Computed values

- CCdGeO (space group P3m1): DFT (PBEsol) enthalpy of formation 0.42 eV/atom
- O6Pb2ScTa (space group P4/mmm), started as Pmmm: DFT (r2SCAN) volume 13.5 Å3/atom
- STi (space group R-3m): DFT (PBE) volume 15.2 Å3/atom [observed: volume 14.86 Å³/atom (diffraction)]
- Mn4Co4CN (space group P4/mmm), at 1.5 GPa: DFT (r2SCAN) electronic DOS g(EF) 0.348 states/eV per atom, spin polarization ratio near the Fermi energy -25.27 %, largest single-site spin moment (m_max) 3.029 μB
- GeSSb2Te3, 2D sheet: hybrid DFT (HSE06) computed lowest direct band-gap energy E_dir 0.621 eV
- Ge3N8Si3 (space group R-3m): PET-OMat-S (machine-learned potential) (remark: without LO-TO splitting) ω_max(Γ) 854 cm^-1
- B1 InN: GFN1-xTB (tight binding) G_VRH 71.91 GPa, E_VRH 180.7 GPa, elastic stiffness coefficient c11 288.1 GPa, elastic stiffness coefficient c12 41.67 GPa, elastic stiffness coefficient c44 49.36 GPa, Poisson's ratio νH in the Hill approximation 0.257
- Ag2Ba2BiP (space group P-6m2), +1.5% biaxial strain in the (11-20) plane: DFT (PBE) (remark: doubtful) near-Fermi-level density of states (DOS, window half-width ≈ 0.2 eV) 0.105 states/eV per atom
- HfO4Zr (space group P4/nbm): DFT (r2SCAN) volume 11.0 Å3/atom
- O6SnSr2Zr (space group I4/m), +1.6% uniaxial strain along [001], other dimensions held: HSE06@PBE computed band gap Eg 5.87 eV
- MoN5Ti4 (space group C2/m): DFT (PBE) near-Fermi-level density of states (DOS, window half-width ≈ 0.2 eV) 0.380 states/eV per atom
- PbSnS2 (space group Fd-3m): MACE-MPA-0 (machine-learned potential) relative energy vs. R-3m ordering 0.286 meV/atom
- AuRbSe (space group Cmcm), +4.5% biaxial strain in the (001) plane: DFT (PBEsol) one-third of the trace of the high-frequency dielectric tensor 4.638, orientationally averaged refractive index in the long-wavelength limit 2.154
- WSTe (space group P-3m1): DFT (PBE) computed band gap Eg 0.21 eV
- Hf2O8SiSn (space group P-1), -0.5% biaxial strain in the (010) plane: DFT (PBEsol) distance from O to its farthest first-shell neighbor 2.124 Å, out-of-plane strain ε⊥ for the (010) orientation 0.401 %
- MnO6PbTi2 (space group P4/mmm): DFT (r2SCAN) largest single-site spin moment (m_max) 4.624 μB
- double perovskite AgCs2F6In: DFT (PBE) lowest zone-centre optic mode frequency (negative when imaginary) 59.39 cm^-1
- MnO4Rb4 (space group P-1): PBE+U largest single-site spin moment (m_max) 2.960 μB
- Nb3WSi2 (space group C2): DFT (PBE) volume 15.9 Å3/atom
- Al2AsN (space group P3m1): MACE-MPA-0 (machine-learned potential) enthalpy of formation -0.68 eV/atom
- CrCuFeIn (space group P4mm): DFT (PBE) (remark: not the ground state) near-Fermi-level density of states (DOS, window half-width ≈ 0.2 eV) 0.878 states/eV per atom, mean carrier speed at the Fermi energy 1.999 10⁵ m/s, spin polarization ratio near the Fermi energy -30.11 %, largest single-site spin moment (m_max) 2.608 μB
- BiI2SbSe2 (space group Pmn2_1), -0.75% biaxial strain in the (010) plane: PBE+D3(BJ) distance from Sb to its farthest first-shell neighbor 2.778 Å, out-of-plane strain ε⊥ for the (010) orientation 0.546 %
- CaHf2MgP4 (space group P4/mmm): MACE-MPA-0 (machine-learned potential) K0 95 GPa
- Ba2O6TiZr (space group P4mm), +3% biaxial strain in the (001) plane, other dimensions held: DFT (PBEsol) strain energy 27.26 meV/atom, direction-averaged in-plane stress σip (positive for tension) 10.16 GPa
- CuInS2 (space group P3m1), on the lattice of CuInSe2: DFT (LDA) lowest zone-centre optic mode frequency (negative when imaginary) 54.80 cm^-1
- WMoS2Se2 (space group P3m1), +2% uniaxial strain along [11-20]: PBE+D3(BJ) lattice parameter a 3.220 Å, c-axis lattice parameter 12.37 Å, theoretical density 7.418 g/cm^3, average nearest-neighbor distance 2.443 Å, minimum distance from S to its nearest neighbors 2.399 Å, distance from S to its farthest first-shell neighbor 2.422 Å
- COSc2 (space group P-6m2): DFT (PBEsol) volume 13.8 Å3/atom
- TaNbN2 (space group Pmma): DFT (PBEsol) K0 353 GPa
- CrO8S2Tl (space group P321): PBE+U computed lowest unoccupied minus highest occupied band energy on the Brillouin-zone sampling grid (can exceed the band gap, 0 if smaller than 0.1 eV) 2.69 eV
- rock-salt LaTe (space group Fm-3m): DFT (PBEsol) elastic stiffness coefficient c44 7.93 GPa, Poisson's ratio νH in the Hill approximation 0.333, polycrystalline longitudinal sound velocity 3.718 km/s, isotropic aggregate VS 1.861 km/s, Debye characteristic temperature from elastic data 194.6 K [observed: Debye temperature 175 K (NaCl type, calorimetric, from specific heat at helium temperatures)]
- KAuBrI (space group R3m), at 1.5 GPa: DFT (PBEsol) (remark: doubtful: the gap is so narrow that the bands may be crossed or inverted) computed lowest direct band-gap energy E_dir 0.129 eV
- La2GaAlO6 (space group C2/m), +0.5% biaxial strain in the (001) plane: SevenNet-0 (machine-learned potential) strain energy 0.558 meV/atom, direction-averaged in-plane stress σip (positive for tension) 1.528 GPa